Calculated properties

orthorhombic K₃RbF₄ (potassium rubidium fluoride) in Cmmm
functional: PBEsol
static k value: 6.6

monoclinic SiGeO₄ in Cc, -0.8% biaxial strain parallel to (001)
functional: PET-OMat-S (machine-learned potential)
strain energy per atom: 0.421 meV per atom
mean in-plane stress σ_∥ (positive = tensile): -0.545 GPa

cubic intermetallic Rh₂SnPb₃ in Pn3̄m
functional: MACE-MPA-0 (machine-learned potential)
average volume per atom: 24.3 Å³/atom

triclinic Ba₄As₅P₇ in P1
functional: PET-MAD-S 1.6 (machine-learned potential)
VRH shear modulus G: 18.57 GPa
Young's modulus (Voigt–Reuss–Hill average): 47.57 GPa
Γ-point frequency of the computational cell's topmost phonon branch: 435.1 cm⁻¹
energy relative to the composition-weighted average of BaP₃ and BaAs₃ in their P21/c forms: 19.22 meV per atom
Poisson's ratio (Voigt–Reuss–Hill average): 0.281
longitudinal sound velocity v_l (polycrystalline): 3.720 km/s

orthorhombic intermetallic MoAu₅ in Cmmm
functional: SCAN+rVV10
remark: not the ground state
density of states N(E) averaged over approximately E_F ± 0.2 eV: 0.492 states/eV per atom
degree of spin polarisation around E_F: 7.49 %
maximum local spin moment: 2.331 Bohr magnetons

HgIn2Se4 in P-42m
functional: HSE06
theoretical density: 5.989 g/cm³
mean nearest-neighbour (NN) spacing: 2.619 angstrom
unit cell dimension a: 5.840 angstrom
unit-cell parameter c: 6.065 angstrom
average of the 4 shortest interatomic distances from the In site: 2.609 angstrom
experimental value: HgIn2Se4 (defect chalcopyrite, I-4): density = 6.3 g/cm³

ZnO in P63mc
functional: r²SCAN
remark: without LO-TO splitting
highest phonon wavenumber at q = 0 (without LO–TO splitting): 564 cm⁻¹

LiNbO2 in P63/mmc, +1.6% biaxial strain in the (11-20) plane
functional: r²SCAN
average volume per atom: 9.8 Å³/atom
experimental value: unstrained LiNbO2 (P63/mmc): volume = 9.66 Å³/atom (diffraction)

LuCuGa in P63/mmc
functional: LDA
average volume per atom: 16.9 Å³/atom

tetragonal SrGaN (strontium gallium nitride) in P4/nmm
functional: optB88-vdW
elastic stiffness c33: 184.7 GPa
elastic stiffness c44: 29.81 GPa
Poisson's ratio (Voigt–Reuss–Hill average): 0.231
longitudinal sound velocity v_l (polycrystalline): 4.797 km/s
v_t (polycrystal): 2.837 km/s
Debye temperature from elastic constants: 349.2 K

orthorhombic Fe₂InB₂ (iron indium boride) in Cmmm
functional: MACE-MPA-0 (machine-learned potential)
remark: not the ground state
frequency of the lowest Γ-point optical mode (negative values denote imaginary frequencies): 88.68 cm⁻¹

monoclinic CaSiGeO₅ in C2/c
functional: MACE-MPA-0+D3(BJ) (machine-learned potential)
ΔH_f: -2.76 eV/atom

Ru2Al2Ge in P-3m1
functional: PBEsol
compression modulus: 174 GPa

orthorhombic ScGaAl₂N₄ (scandium gallium aluminum nitride) in Cmmm, 8 GPa
functional: r²SCAN
theoretical minimum direct energy gap: 2.754 eV

BeZn3Se4 in Pm, +2.4% biaxial strain in the (010) plane, other dimensions held
functional: PBEsol
remark: without LO-TO splitting
highest phonon wavenumber at q = 0 (without LO–TO splitting): 442 cm⁻¹

GaAl3Sb2As2 in Pmm2
functional: LDA
theoretical bandgap: 0.61 eV

tetragonal intermetallic LaSc₂Ga₃ in P4/mmm, -1.6% biaxial strain parallel to (001)
functional: r²SCAN
remark: without LO-TO splitting
highest phonon wavenumber at q = 0 (without LO–TO splitting): 231 cm⁻¹

trigonal intermetallic Zr₂PdPt₃Al₂ in P3m1
functional: optB86b-vdW
density of states N(E) averaged over approximately E_F ± 0.2 eV: 0.588 states/eV per atom

orthorhombic BAl₂N₃ in Cmc2₁
functional: r2SCAN-L
average volume per atom: 8.7 Å³/atom

orthorhombic intermetallic WMoRuPt in Ama2
functional: r2SCAN+SOC
density of states N(E) averaged over approximately E_F ± 0.2 eV: 0.661 states/eV per atom

trigonal NbV₂SiC₄ in P3m1
functional: PET-OMAD-S (machine-learned potential)
frequency of the lowest Γ-point optical mode (negative values denote imaginary frequencies): 83.06 cm⁻¹

trigonal RbNiPF₆ in P3
functional: PBEsol0
theoretical bandgap: 6.00 eV

cubic Li₂PdH₆ (lithium palladium hydride) in Fm3̄m
functional: RPA@r2SCAN
ΔH_f: -0.16 eV/atom

triclinic Ga₄Se₃S₅ in P1
functional: PBEsol
hole conductivity effective mass (directional harmonic mean): 1.760 m₀
VRH shear modulus G: 17.36 GPa
Young's modulus (Voigt–Reuss–Hill average): 42.24 GPa
Γ-point frequency of the computational cell's topmost phonon branch: 380.9 cm⁻¹
energy relative to the composition-weighted average of GaSe₂ and GaS₂ in their P1 forms: 1.335 meV per atom
Poisson's ratio (Voigt–Reuss–Hill average): 0.216